PET-MAD-S 1.6+D3(BJ) (machine-learned potential) gives trigonal Se ((0001) in-plane biaxial strain of +2.4%) (remark: doubtful: it relaxed to a cell whose proportions differ from the given one's by over 8%) a volume of 29 Å³ per atom. Measurements on unstrained Se (P3121) find a volume of 26.10 Å³/atom (diffraction).
optB88-vdW gives Mn2AsBr (P3m1, trigonal) a volume of 23 Å³ per atom.
r2SCAN meta-GGA predicts that SrAgSF (P4/nmm, tetragonal) has a volume of 19 Å³ per atom.
DFT (PBEsol) predicts that M-type LuTaO4 (C2/c, monoclinic) has a volume of 12 Å³ per atom. Experimentally, LuTaO4 (P2/c) has a volume of 11.92 Å³/atom (diffraction).
Tersoff (force field) gives Si5C3 (P-43m, cubic) a volume of 12 Å³ per atom.
DFT (PBEsol) predicts that ordered InGa0.5Al0.5O3 (P-6m2, hexagonal) has a volume of 11 Å³ per atom.
rev-vdW-DF2 predicts that ordered W0.25Mo0.75S0.75Te1.25 (Pm, monoclinic) ((001) in-plane biaxial strain of -0.8%) has a volume of 23 Å³ per atom.
DFT (PBEsol) predicts that ordered PbZr0.5Ti0.5O3 (Pmm2, orthorhombic) has a volume of 14 Å³ per atom.
MACE-MPA-0 (machine-learned potential) predicts that Pb2SbVO6 (Amm2, orthorhombic) (uniaxial strain ε = -1% along [010]) has a volume of 14 Å³ per atom.
DFT (PBEsol) predicts that TaW2CuAl7 (Cm) has a volume of 15 Å³ per atom.
PET-OMat-S (machine-learned potential) predicts that Hf2W2N5 (C2/m, monoclinic) ((001) in-plane biaxial strain of +3%) has a volume of 12 Å³ per atom.
DFT (PBE) predicts that high quartz (SiO2) ((11-20) in-plane biaxial strain of +1.6%) has a volume of 14 Å³ per atom. Experiment gives unstrained SiO2 (P6222) a volume of 13.23 Å³/atom (diffraction).
GFN1-xTB (tight binding) gives ordered GaP0.5As0.5 (Ima2, orthorhombic) a volume of 23 Å³ per atom.
PBE+D3(BJ) gives 1T-HfSe2 (under 4 GPa pressure) a volume of 22 Å³ per atom.
CHGNet 0.3.0 (machine-learned potential) predicts that CoCu (P-6m2, hexagonal) (uniaxial strain ε = +2% along [11-20]) has a volume of 11 Å³ per atom.
DFT (PBEsol) predicts that ordered Sn0.5Ge0.5 (I-4m2, tetragonal) ((001) in-plane biaxial strain of +0.8%) has a volume of 29 Å³ per atom.
DFT (PBEsol) predicts that Ga2AlN3 (P3m1) (P3m1 order with 33% unlike pairs) has a volume of 11 Å³ per atom.
PET-OMat-S (machine-learned potential) predicts that Ni3SeO6 (R3, rhombohedral) has a volume of 10 Å³ per atom.
DFT (PBE) predicts that ScAlN2 (P3m1) has a volume of 13 Å³ per atom.
DFT (PBEsol) predicts that TiMoN2 (Cc, monoclinic) has a volume of 10 Å³ per atom.
PET-OMat-S (machine-learned potential) gives wurtzite GaP a volume of 21 Å³ per atom. Measurements on GaP (F-43m) find a volume of 20.24 Å³/atom (diffraction).
MACE-MPA-0 (machine-learned potential) predicts that Ag2SnTe3 (Cc, monoclinic) has a volume of 34 Å³ per atom.
DFT (PBE) predicts that SrPbZrTiO6 (I-4, tetragonal) has a volume of 13 Å³ per atom.
r2SCAN meta-GGA predicts that GaAl2N3 (P63mc, hexagonal) has a volume of 11 Å³ per atom.
DFT (PBE) predicts that vacancy-ordered double perovskite K2HfCl6 has a volume of 30 Å³ per atom.
rSCAN gives AlB3N4 (P-43m) a volume of 7 Å³ per atom.
DFT-LDA gives CdAlS2Cl (P2/m, monoclinic) (under 1.5 GPa pressure) a volume of 21 Å³ per atom.
rigid-ion Morse (force field) gives SnZrSi2O8 (I-4m2, tetragonal) a volume of 11 Å³ per atom.
PBE+U gives V2Al4O9 (Pbam) a volume of 12 Å³ per atom.
PET-OMat-S (machine-learned potential) predicts that Pb6S5Se (C2/m) (at 1 GPa) has a volume of 27 Å³ per atom.
r²SCAN+D4 predicts that ordered Mg0.5Cd0.5O (P3m1, trigonal) has a volume of 14 Å³ per atom.
DFT (PBE) predicts that ordered In0.5Al0.5N (P3m1, trigonal) has a volume of 13 Å³ per atom.